Q: What does DFT-r2SCAN give for Fe2Ni5Pd5 (Pmmm) (1 + 1 superlattice)?
A: The mass per unit volume is 10.16 g/cm3, the mean NN distance is 2.566 Å, the lattice parameter a is 3.605 Å, the cell length b is 3.787 Å, the c-axis lattice parameter is 11.22 Å and the mean separation ⟨d⟩ between nickel and its 12 closest neighbors is 2.621 Å.

Q: What does DFT-r2SCAN give for MoWCr4 (Pmma) (2 + 2 superlattice)?
A: The mass per unit volume is 10.51 g/cm3, the mean NN distance is 2.523 Å, the lattice parameter a is 4.776 Å, the cell length b is 4.776 Å, the c-axis lattice parameter is 6.756 Å and the mean separation ⟨d⟩ between tungsten and its 16 closest neighbors is 2.832 Å.

Task: estimate the DFT-r2SCAN result for BCSi2Zr6 (C2/m) (1/1 superlattice).
Answer: mass per unit volume 5.883 g/cm3, mean NN distance 2.427 Å, lattice parameter a 11.13 Å, cell length b 3.548 Å, c-axis lattice parameter 8.951 Å and angle between the a and c axes of the conventional cell 90.15 °

Q: What does DFT-r2SCAN give for A15 GaV3 (Pm-3n)?
A: The mass per unit volume is 6.837 g/cm3, the mean NN distance is 2.452 Å, the lattice parameter a is 4.764 Å and the mean separation ⟨d⟩ between gallium and its 12 closest neighbors is 2.663 Å.
In experiments on it, the density is 6.64 g/cm³ (x-ray lattice parameters) and a = 4.826 Å.

Q: What does DFT-r2SCAN give for IrNiP2Ta2 (P2_1/m) (4/4 superlattice)?
A: The mass per unit volume is 13.70 g/cm3, the mean NN distance is 2.387 Å, the lattice parameter a is 7.126 Å, the cell length b is 3.664 Å, the c-axis lattice parameter is 12.53 Å and the angle between the a and c axes of the conventional cell is 90.18 °.

Task: estimate the DFT-r2SCAN result for HfZrSiGeSe8 (I-4) (1 + 1 superlattice).
Answer: mass per unit volume 6.154 g/cm3, mean NN distance 2.431 Å, lattice parameter a 6.220 Å, c-axis lattice parameter 13.98 Å, mean separation ⟨d⟩ between silicon and its 4 closest neighbors 2.327 Å and mean separation ⟨d⟩ between germanium and its 4 closest neighbors 2.421 Å

Task: estimate the DFT-r2SCAN result for CoSiV (P6_3/mmc).
Answer: mass per unit volume 6.604 g/cm3, mean NN distance 2.374 Å, lattice parameter a 4.004 Å, c-axis lattice parameter 4.997 Å and mean separation ⟨d⟩ between cobalt and its 3 closest neighbors 2.312 Å

Task: estimate the DFT-PBEsol result for WCo5 (Cmmm).
Answer: mass per unit volume 12.14 g/cm3, mean NN distance 2.448 Å, lattice parameter a 3.529 Å, cell length b 10.51 Å, c-axis lattice parameter 3.528 Å and mean separation ⟨d⟩ between cobalt and its 12 closest neighbors 2.486 Å

Task: estimate the DFT-r2SCAN result for WRh2Ni (Amm2).
Answer: mass per unit volume 13.96 g/cm3, mean NN distance 2.617 Å, lattice parameter a 4.270 Å, cell length b 5.384 Å, c-axis lattice parameter 9.280 Å and mean separation ⟨d⟩ between tungsten and its 12 closest neighbors 2.661 Å

Q: What does DFT-r2SCAN give for Al2NbTi (P4/mmm) (2/2 superlattice)?
A: The mass per unit volume is 4.938 g/cm3, the mean NN distance is 2.812 Å, the lattice parameter a is 2.812 Å, the c-axis lattice parameter is 16.56 Å, the mean separation ⟨d⟩ between titanium and its 12 closest neighbors is 2.834 Å and the mean separation ⟨d⟩ between niobium and its 12 closest neighbors is 2.868 Å.

Q: What does DFT-PBEsol give for CoMnOs2Sn8 (P422) (1/1 superlattice)?
A: The mass per unit volume is 10.54 g/cm3, the mean NN distance is 2.735 Å, the lattice parameter a is 6.452 Å, the c-axis lattice parameter is 5.465 Å, the mean separation ⟨d⟩ between cobalt and its 10 closest neighbors is 2.736 Å and the mean separation ⟨d⟩ between manganese and its 10 closest neighbors is 2.807 Å.

Task: estimate the DFT-r2SCAN result for AsNbSi (P4/nmm).
Answer: mass per unit volume 6.704 g/cm3, mean NN distance 2.611 Å, lattice parameter a 3.501 Å, c-axis lattice parameter 7.917 Å and mean separation ⟨d⟩ between silicon and its 8 closest neighbors 2.572 Å
In experiments on it, a = 3.491, c = 7.899 Å (diffraction).

Task: estimate the DFT-r2SCAN result for TiTaCo (Fmmm).
Answer: mass per unit volume 10.65 g/cm3, mean NN distance 2.547 Å, lattice parameter a 5.038 Å, cell length b 8.413 Å, c-axis lattice parameter 8.471 Å and mean separation ⟨d⟩ between titanium and its 15 closest neighbors 2.947 Å

Q: What does DFT-r2SCAN give for Si2SnGe (P-4m2) (1 + 1 superlattice)?
A: The mass per unit volume is 4.253 g/cm3, the mean NN distance is 2.474 Å, the lattice parameter a is 4.082 Å, the c-axis lattice parameter is 5.800 Å, the mean separation ⟨d⟩ between germanium and its 4 closest neighbors is 2.443 Å and the mean separation ⟨d⟩ between tin and its 4 closest neighbors is 2.567 Å.

Task: estimate the DFT-r2SCAN result for ordered Mg0.5Cd0.5Te0.5Se0.5 (P4mm) (4/4 superlattice).
Answer: mass per unit volume 5.747 g/cm3, mean NN distance 2.795 Å, lattice parameter a 4.118 Å, c-axis lattice parameter 23.40 Å, mean separation ⟨d⟩ between tellurium and its 6 closest neighbors 2.984 Å and mean separation ⟨d⟩ between selenium and its 6 closest neighbors 2.853 Å

Q: What does DFT-r2SCAN give for Nb3V3Ru2 (C2/m) (2 + 2 superlattice)?
A: The mass per unit volume is 8.748 g/cm3, the mean NN distance is 2.601 Å, the lattice parameter a is 8.816 Å, the cell length b is 6.246 Å, the c-axis lattice parameter is 8.737 Å and the angle between the a and c axes of the conventional cell is 90.06 °.

Q: What does DFT-r2SCAN give for Sc2Ru (P4/mmm)?
A: The mass per unit volume is 5.407 g/cm3, the lattice parameter a is 3.236 Å, the c-axis lattice parameter is 11.21 Å and the mean separation ⟨d⟩ between scandium and its 8 closest neighbors is 3.010 Å.

Q: What does DFT-PBEsol give for Bi2PPbSbSnZn2 (P1) (1/1 superlattice)?
A: The mass per unit volume is 6.979 g/cm3, the mean NN distance is 2.536 Å, the lattice parameter a is 6.227 Å, the cell length b is 6.264 Å, the c-axis lattice parameter is 7.622 Å and the mean separation ⟨d⟩ between tin and its 4 closest neighbors is 2.808 Å.

Task: estimate the DFT-r2SCAN result for AuSn (P6/mmm) (1/1 superlattice).
Answer: mass per unit volume 11.41 g/cm3, mean NN distance 2.804 Å, lattice parameter a 3.076 Å, c-axis lattice parameter 5.607 Å, mean separation ⟨d⟩ between tin and its 8 closest neighbors 3.008 Å and mean separation ⟨d⟩ between gold and its 8 closest neighbors 3.008 Å
Experiment gives AuSn (NiAs type, P63/mmc) a density of 11.6 g/cm³.

Q: What does DFT-r2SCAN give for C6Si3VW2 (P3m1)?
A: The mass per unit volume is 6.994 g/cm3, the mean NN distance is 1.919 Å, the lattice parameter a is 3.102 Å, the c-axis lattice parameter is 16.38 Å and the mean separation ⟨d⟩ between tungsten and its 4 closest neighbors is 2.049 Å.

Q: What does DFT-r2SCAN give for BPdPt (P2/m) (2/2 superlattice)?
A: The mass per unit volume is 13.37 g/cm3, the mean NN distance is 2.115 Å, the lattice parameter a is 5.420 Å, the cell length b is 3.207 Å, the c-axis lattice parameter is 8.926 Å and the angle between the a and c axes of the conventional cell is 90.02 °.

Task: estimate the DFT-r2SCAN result for ordered Os4Al0.5Ga0.5 (P4/n) (2/2 superlattice).
Answer: mass per unit volume 19.04 g/cm3, mean NN distance 2.674 Å, lattice parameter a 6.071 Å, c-axis lattice parameter 7.660 Å, mean separation ⟨d⟩ between aluminum and its 12 closest neighbors 2.718 Å and mean separation ⟨d⟩ between gallium and its 12 closest neighbors 2.724 Å

Task: estimate the DFT-PBEsol result for YTiGe (P4/nmm).
Answer: mass per unit volume 5.700 g/cm3, mean NN distance 2.795 Å, lattice parameter a 4.011 Å, c-axis lattice parameter 7.586 Å and mean separation ⟨d⟩ between yttrium and its 9 closest neighbors 3.115 Å
Measurements on YTiGe (P4/nmm) find a = 4.034, c = 7.6 Å (powder X-ray diffraction).

Q: What does DFT-r2SCAN give for ordered Ba0.5Sr0.5CdBiH (P4mm) (1/1 superlattice)?
A: The mass per unit volume is 7.099 g/cm3, the mean NN distance is 2.817 Å, the lattice parameter a is 4.664 Å, the c-axis lattice parameter is 9.352 Å, the mean separation ⟨d⟩ between barium and its 4 closest neighbors is 2.698 Å and the mean separation ⟨d⟩ between strontium and its 4 closest neighbors is 2.591 Å.

Task: estimate the DFT-PBEsol result for Mn2Pd4SiGe (Amm2) (1 + 1 superlattice).
Answer: mass per unit volume 9.134 g/cm3, mean NN distance 2.498 Å, lattice parameter a 7.178 Å, cell length b 3.180 Å, c-axis lattice parameter 10.13 Å and mean separation ⟨d⟩ between germanium and its 11 closest neighbors 2.694 Å

Task: estimate the DFT-PBEsol result for Co2FeNi2Pt (Amm2) (1/1 superlattice).
Answer: mass per unit volume 11.84 g/cm3, mean NN distance 2.468 Å, lattice parameter a 3.585 Å, cell length b 3.561 Å, c-axis lattice parameter 10.68 Å and mean separation ⟨d⟩ between cobalt and its 12 closest neighbors 2.511 Å

Task: estimate the HSE06+D3 result for GeSSe (Pc) (1/1 superlattice).
Answer: mass per unit volume 3.655 g/cm3, mean NN distance 2.267 Å, c-axis lattice parameter 6.215 Å, mean separation ⟨d⟩ between sulfur and its 2 closest neighbors 2.228 Å and mean separation ⟨d⟩ between selenium and its 2 closest neighbors 2.355 Å
When GeSSe (α) is measured, the density is 4 g/cm³.

Q: What does DFT-HSE06 give for MgN2Si (Cm)?
A: The mass per unit volume is 3.157 g/cm3, the mean NN distance is 1.793 Å, the lattice parameter a is 10.11 Å, the cell length b is 3.010 Å, the c-axis lattice parameter is 5.619 Å and the angle between the a and c axes of the conventional cell is 98.31 °.
When MgN2Si (Pna21) is measured, the density is 3140 kg/m³ (ceramic, 300 K).

Task: estimate the DFT-HSE06 result for CZn2 (Fm-3m).
Answer: mass per unit volume 6.819 g/cm3, mean NN distance 2.243 Å, lattice parameter a 5.181 Å and mean separation ⟨d⟩ between zinc and its 4 closest neighbors 2.243 Å

Task: estimate the DFT-r2SCAN result for Co8Cu2TaW (P-4m2) (1/1 superlattice) (remark: doubtful: a missing or small moment may come from starting with too little spin, or none).
Answer: mass per unit volume 11.73 g/cm3, mean NN distance 2.398 Å, lattice parameter a 4.586 Å, c-axis lattice parameter 6.482 Å, mean separation ⟨d⟩ between tantalum and its 16 closest neighbors 2.730 Å and mean separation ⟨d⟩ between tungsten and its 16 closest neighbors 2.709 Å

Q: What does DFT-r2SCAN give for AlBBi4In4P2 (C222) (1/1 superlattice)?
A: The mass per unit volume is 6.489 g/cm3, the mean NN distance is 2.543 Å, the lattice parameter a is 6.168 Å, the cell length b is 18.76 Å, the c-axis lattice parameter is 6.170 Å and the mean separation ⟨d⟩ between aluminum and its 4 closest neighbors is 2.768 Å.

Task: estimate the DFT-PBEsol result for ordered Sn3Te0.5Se0.5 (Pmmm) (1/1 superlattice).
Answer: mass per unit volume 6.827 g/cm3, mean NN distance 2.991 Å, lattice parameter a 4.291 Å, cell length b 6.125 Å, c-axis lattice parameter 8.504 Å and mean separation ⟨d⟩ between selenium and its 6 closest neighbors 2.977 Å